DFT results

Within MACE-MPA-0 (machine-learned potential), GeMg₃P₆Si₂ (P31m) is found to have an elastic constant C44 of 15.57 GPa, a Poisson's ratio (Hill average) of 0.364, a longitudinal speed of sound in a polycrystal of 5.522 km/s, a transverse speed of sound in a polycrystal of 2.551 km/s and an elastic Debye temperature of 304.7 K.
InN was studied in DFT-PBEsol, where its elastic constant C44 equals 47.88 GPa, its Poisson's ratio (Hill average) equals 0.325, its Vickers hardness (empirical estimate) equals 8.143 GPa, its longitudinal speed of sound in a polycrystal equals 5.481 km/s, its transverse speed of sound in a polycrystal equals 2.793 km/s and its elastic Debye temperature equals 373.9 K. In the lab, InN (P63mc) shows a Vickers hardness of 11.2 GPa and a Debye temperature of 660 K (calorimetric, fit over narrow temperature range, heat capacity Debye fit). In the lab, InN (P63mc) shows a C44 of 55 GPa (film, grazing-incidence inelastic x-ray scattering).
Within PET-OMat-S (machine-learned potential), CHf₃N (R-3) is found to have an elastic constant C44 of 105.8 GPa.
Within MACE-MPA-0 (machine-learned potential), Bi₃PZr₅ (P6₃/mcm) is found to have an elastic constant C44 of 69.74 GPa, a Poisson's ratio (Hill average) of 0.241, a longitudinal speed of sound in a polycrystal of 4.537 km/s, a transverse speed of sound in a polycrystal of 2.649 km/s and an elastic Debye temperature of 311.8 K.
CoCu₂Pt₂ (R3m) was studied in EAM (force field), where its elastic constant C44 equals 44.71 GPa.
InS₃Sb₃Se₃ (R3m) was studied in PET-OMAD-S+D3(BJ) (machine-learned potential), where its elastic constant C44 equals 25.98 GPa and its Poisson's ratio (Hill average) equals 0.303.
Within GFN1-xTB (tight binding), GeSi₆Sn₅ (P3m1) is found to have an elastic constant C44 of 17.67 GPa, a Poisson's ratio (Hill average) of 0.358, a Vickers hardness (empirical estimate) of 2.914 GPa, a longitudinal speed of sound in a polycrystal of 4.473 km/s, a transverse speed of sound in a polycrystal of 2.104 km/s and an elastic Debye temperature of 236.5 K.
Al₂Ga₄N₅Sb (P3m1) was studied in SevenNet-0 (machine-learned potential), where its elastic constant C44 equals 13.07 GPa and its Poisson's ratio (Hill average) equals 0.331.
Within PET-OMat-S (machine-learned potential), As₂TiZr (P-6m2) (P-6m2 atomic arrangement with 9% mixed pairs) is found to have an elastic constant C44 of 106.4 GPa, a highest zone-centre vibration of the computed cell of 283.9 cm⁻¹ and an energy relative to the P-6m2 order with 27% unlike pairs of 5.736 meV/atom.
InAl5N5P (P3m1) was studied in MACE-MPA-0 (machine-learned potential), where its elastic constant C44 equals 46.45 GPa.
NTi was studied in DFT-PBE, where its elastic constant C44 equals 163.9 GPa, its Poisson's ratio (Hill average) equals 0.226, its longitudinal speed of sound in a polycrystal equals 9.886 km/s, its transverse speed of sound in a polycrystal equals 5.883 km/s and its elastic Debye temperature equals 912.0 K. Measurements on NTi (Fm-3m) find a C44 of 163 GPa (cubic), a Poisson's ratio of 0.22, a longitudinal speed of sound of 9.4 km/s (Brillouin scattering), a transverse speed of sound of 5.72 km/s (Brillouin scattering) and a Debye temperature of 636 K (rock-salt (B1)).
Hg₃SeTe₃Zn (P4/mmm) was studied in MACE-MPA-0 (machine-learned potential), where its elastic constant C44 equals 13.97 GPa.
Within PET-OMAD-S (machine-learned potential), CHf₃N₂ (P-3m1) is found to have an elastic constant C44 of 193.8 GPa, a Poisson's ratio (Hill average) of 0.231, a longitudinal speed of sound in a polycrystal of 5.880 km/s, a transverse speed of sound in a polycrystal of 3.477 km/s and an elastic Debye temperature of 505.5 K.
Ru₂TiW (P4/mmm) was studied in PET-OMat-S (machine-learned potential), where its elastic constant C44 equals 121.0 GPa, its Poisson's ratio (Hill average) equals 0.311, its longitudinal speed of sound in a polycrystal equals 5.683 km/s, its transverse speed of sound in a polycrystal equals 2.976 km/s and its elastic Debye temperature equals 403.8 K.
Within WC, wurtzite InSb (remark: doubtful) is found to have an elastic constant C44 of 15.60 GPa, a Poisson's ratio (Hill average) of 0.316, a Vickers hardness (empirical estimate) of 2.728 GPa, a longitudinal speed of sound in a polycrystal of 3.471 km/s, a transverse speed of sound in a polycrystal of 1.799 km/s and an elastic Debye temperature of 182.9 K. In the lab, InSb (F-43m) shows a Poisson's ratio of 0.298 (isotropic average of measured elastic constants), a longitudinal speed of sound of 3.8 km/s, a transverse speed of sound of 1.91 km/s (293 K) and a Debye temperature of 202 K. In the lab, InSb (sphalerite, F-43m) shows a Vickers hardness of 220 kgf/mm², or 2.16 GPa (square pyramid, H50).
Within MACE-MPA-0 (machine-learned potential), Al₃AsNP (P3m1) is found to have an elastic constant C44 of 33.79 GPa, a Poisson's ratio (Hill average) of 0.343, a Vickers hardness (empirical estimate) of 5.081 GPa, a longitudinal speed of sound in a polycrystal of 6.711 km/s, a transverse speed of sound in a polycrystal of 3.278 km/s and an elastic Debye temperature of 420.3 K.
AlIn₆SnZr₁₀ (P-31m) was studied in SevenNet-l3i5 (machine-learned potential), where its elastic constant C44 equals 16.57 GPa, its Poisson's ratio (Hill average) equals 0.372, its longitudinal speed of sound in a polycrystal equals 4.284 km/s, its transverse speed of sound in a polycrystal equals 1.935 km/s and its elastic Debye temperature equals 230.6 K.
O₆Pb₂TiZr (P4/mmm) was studied in SevenNet-0 (machine-learned potential), where its elastic constant C44 equals 65.61 GPa, its Poisson's ratio (Hill average) equals 0.303, its longitudinal speed of sound in a polycrystal equals 5.786 km/s, its transverse speed of sound in a polycrystal equals 3.078 km/s and its elastic Debye temperature equals 427.9 K.
hexagonal-diamond Ge (P6₃/mmc) was studied in GFN1-xTB (tight binding), where its elastic constant C44 equals 27.39 GPa.
Within MACE-MPA-0 (machine-learned potential), GaGeLu (P-6m2) is found to have an elastic constant C44 of 51.21 GPa, a Poisson's ratio (Hill average) of 0.312, a longitudinal speed of sound in a polycrystal of 3.632 km/s, a transverse speed of sound in a polycrystal of 1.897 km/s and an elastic Debye temperature of 234.1 K.
Within PET-OMat-S (machine-learned potential), AlInSe₃ (P6₃/mmc) is found to have an elastic constant C44 of 30.17 GPa.
Within DFT-PBE, S₇SeTi₄ (R3m) (remark: doubtful) is found to have an elastic constant C44 of 24.54 GPa, a Poisson's ratio (Hill average) of 0.247, a longitudinal speed of sound in a polycrystal of 4.814 km/s, a transverse speed of sound in a polycrystal of 2.788 km/s and an elastic Debye temperature of 338.5 K.
Within PET-OMat-S (machine-learned potential), Ga₂InN₂Sb (I-4m2) is found to have an elastic constant C44 of 20.67 GPa, a Poisson's ratio (Hill average) of 0.401, a longitudinal speed of sound in a polycrystal of 4.159 km/s, a transverse speed of sound in a polycrystal of 1.692 km/s and an elastic Debye temperature of 215.8 K.
Within rev-vdW-DF2, CoCl2 (P-3m1) is found to have an elastic constant C44 of 6.95 GPa, a largest spin moment on one atom of 2.478 μB and a Poisson's ratio (Hill average) of 0.316. Experiment gives CoCl2 (rhombohedral, R-3m) an ordered moment of 3.1 μB (for Co, neutron diffraction).
Ge₃SSeTe (P3m1) was studied in SevenNet-l3i5 (machine-learned potential) (remark: doubtful: it relaxed to a cell whose proportions differ from the given one's by over 8%), where its elastic constant C44 equals 2.09 GPa, its Poisson's ratio (Hill average) equals 0.376, its longitudinal speed of sound in a polycrystal equals 2.481 km/s, its transverse speed of sound in a polycrystal equals 1.105 km/s and its elastic Debye temperature equals 127.3 K.
Pt was studied in DFT-PBE, where its elastic constant C44 equals 71.19 GPa, its Poisson's ratio (Hill average) equals 0.389, its longitudinal speed of sound in a polycrystal equals 3.987 km/s, its transverse speed of sound in a polycrystal equals 1.701 km/s and its elastic Debye temperature equals 229.0 K. Experimentally, Pt (Fm-3m) has a C44 of 76.5 GPa (single crystal, 300 K), a Poisson's ratio of 0.38 (fcc, commercial purity), a longitudinal speed of sound of 3.96 km/s (298 K), a transverse speed of sound of 1.7 km/s and a Debye temperature of 240 K (compiled low-temperature limit).
Within DFT (LDA), W is found to have an elastic constant C44 of 152.9 GPa, a Poisson's ratio (Hill average) of 0.298, a longitudinal speed of sound in a polycrystal of 5.331 km/s, a transverse speed of sound in a polycrystal of 2.857 km/s and an elastic Debye temperature of 381.5 K. In experiments on W (Im-3m), the C44 is 151.4 GPa (bcc, single crystal, 298 K), the Poisson's ratio is 0.28 (polycrystal, 295 K), the longitudinal speed of sound is 5410 m/s (polycrystal, drawn), the transverse speed of sound is 2887 m/s (293 K) and the Debye temperature is 388 K (calorimetric).
AsGa₃PSb (P3m1) was studied in PET-OMAD-S (machine-learned potential), where its elastic constant C44 equals 30.66 GPa, its Poisson's ratio (Hill average) equals 0.268, its Vickers hardness (empirical estimate) equals 5.157 GPa, its longitudinal speed of sound in a polycrystal equals 4.590 km/s, its transverse speed of sound in a polycrystal equals 2.583 km/s and its elastic Debye temperature equals 298.2 K.
TiVZn₆ (P4/mmm) was studied in PET-MAD-S 1.6 (machine-learned potential), where its elastic constant C44 equals 80.49 GPa.
GaSSeTl (P-6m2) was studied in rVV10, where its elastic constant C44 equals 7.22 GPa and its Poisson's ratio (Hill average) equals 0.298.
BiCsMo₂O₈ (P-3m1) was studied in PET-OMat-S (machine-learned potential), where its elastic constant C44 equals 9.93 GPa, its Poisson's ratio (Hill average) equals 0.284, its longitudinal speed of sound in a polycrystal equals 2.968 km/s, its transverse speed of sound in a polycrystal equals 1.630 km/s and its elastic Debye temperature equals 189.7 K.
AlRe (P4/mmm) (lattice parameters set to MnAl values) was studied in DFT-PBEsol, where its elastic constant C44 equals 202.8 GPa.